{"formula": "WMo", "sg": "No. 65", "xc": "DFT (PBE)", "formation energy [eV/atom]": 0.00}
{"formula": "Rb2CaH4", "sg": "No. 139", "case": "(110) plane strained biaxially by -1%", "measured": "unstrained Rb2CaH4 (I4/mmm): a = 4.498, c = 14.829 Å (293 K, neutron powder diffraction)", "xc": "r2SCAN meta-GGA", "lattice constant a [Å]": 4.473, "lattice constant c [Å]": 14.63, "density [g/cm³]": 2.440, "mean distance to the nearest neighbour [Å]": 2.431, "shortest distance from Rb to its first shell of neighbours [Å]": 2.860, "longest distance from Rb to its first shell of neighbours [Å]": 3.189}
{"formula": "W2S3Se", "case": "freestanding sheet, +1.5% uniaxial strain along the shortest lattice vector", "xc": "DFT (PBEsol)", "remark": "doubtful", "ionization potential [eV]": 5.38}
{"formula": "Ba2TiSnO6", "sg": "No. 123", "case": "(001) plane strained biaxially by +2%", "xc": "MACE-MPA-0 (machine-learned potential)", "volume [Å³/atom]": 14.2}